| crystal | symmetry | case | theory | remark | result | experimental value |
|---|---|---|---|---|---|---|
| GaAlNP | P3m1 | -0.8% biaxial strain in the (0001) plane | SevenNet-l3i5 (machine-learned potential) | without LO-TO splitting | top optical phonon 624 cm⁻¹ | - |
| SnGeTe2 | Pm, monoclinic | - | LDA | - | energy of formation -0.14 eV per atom | - |
| BaPbZr2O6 | P4/mmm | +1% biaxial strain in the (001) plane | LDA | - | volume 14.3 Å³ per atom | - |
| Ag2TiMoO6 | P4/mmm, tetragonal | - | CHGNet 0.3.0 (machine-learned potential) | - | elastic constant C44 42.84 GPa; Poisson's ratio (Hill average) 0.334; longitudinal speed of sound in a polycrystal 6.300 km/s; transverse speed of sound in a polycrystal 3.148 km/s; elastic Debye temperature 457.7 K | - |
| alpha-quartz SiO2 | P3221, trigonal | - | PBE+D3(BJ) | doubtful: it includes the strain energy of another functional's geometry | energy of formation -2.83 eV per atom | formation enthalpy -910.94 kJ/mol (alpha, 298 K) |
| HfNb3Si4 | Pm, monoclinic | - | PET-OMAD-S (machine-learned potential) | - | shear modulus (Hill average) 97.35 GPa; Young's modulus (Hill average) 244.2 GPa; Poisson's ratio (Hill average) 0.254; longitudinal speed of sound in a polycrystal 6.224 km/s; transverse speed of sound in a polycrystal 3.574 km/s; elastic Debye temperature 473.9 K | - |
| wurtzite GaP | - | - | PBE | - | density 4.012 g/cm³; mean distance to the nearest neighbour 2.381 Å; lattice constant a 3.880 Å; lattice constant c 6.393 Å; mean distance from the P site to its 4 nearest neighbours 2.383 Å | GaP (P63mc): a = 3.842, c = 6.335 Å (nanostructure, synchrotron X-ray diffraction); GaP (zincblende, F-43m): density 4.13 g/cm³ (300 K) |
| alpha-Sn | Fd-3m, cubic | - | PBEsol | - | density 5.668 g/cm³; mean distance to the nearest neighbour 2.827 Å; lattice constant a 6.528 Å; mean distance from the Sn site to its 4 nearest neighbours 2.827 Å | density 5770 kg/m³ (grey, 298 K), a = 6.491 Å (cubic (FCC lattice)) |
| TiO2 | P42/nmc | - | LDA | - | calculated smallest direct gap 2.405 eV | TiO2 (anatase, I41/amd): smallest direct gap 3.5 eV |
| Sb2STe2 | R3m | - | PET-OMat-S+D3(BJ) (machine-learned potential) | - | lowest optical phonon at the zone centre (negative if imaginary) 46.70 cm⁻¹ | - |
| VN | P63/mmc, hexagonal | - | r2SCAN+rVV10 | - | density of states within about 0.2 eV of the Fermi level 0.374 states/eV per atom | - |
| H2HgSnO4 | Pmc21, orthorhombic | - | PBEsol | - | calculated smallest direct gap 0.170 eV | - |